Simulation summary

Task: estimate the LAK result for Nb3Rh [Pm-3n].
Answer: volume per atom 18 Å³ per atom
When it is measured, the volume is 16.73 Å³/atom (diffraction).

Task: estimate the PET-OMat-S+D3(BJ) (machine-learned potential) result for Al5BN6 [P31m, no. 157] (uniaxial [0001] strain of +3%).
Answer: volume per atom 10 Å³ per atom

Q: What does PBEsol give for SrCu [R-3m, no. 166] (uniaxial [0001] strain of -3%)?
A: The volume per atom is 29 Å³ per atom.

Q: What does vdW-DF3-opt2 give for MgSn2Sb2 [Cmc2_1, no. 36]?
A: The volume per atom is 29 Å³ per atom.